DFT-r2SCAN gives chalcopyrite ZnGeSb₂ (+1.5% (001) biaxial strain) a volume of 29 Å³/atom.
rVV10 gives rhombohedral titanium nitride bromide (R3̄m, rhombohedral) a volume of 17 Å³/atom. In experiments on TiNBr (Pmmn), the volume is 18.26 Å³/atom (diffraction).
DFT-PBEsol predicts that rhombohedral In₅N₂P₂As (R3m, rhombohedral) has a volume of 22 Å³/atom.
DFT-HSE06 gives CsKMg2SbAs (Imm2) a volume of 33 Å³/atom.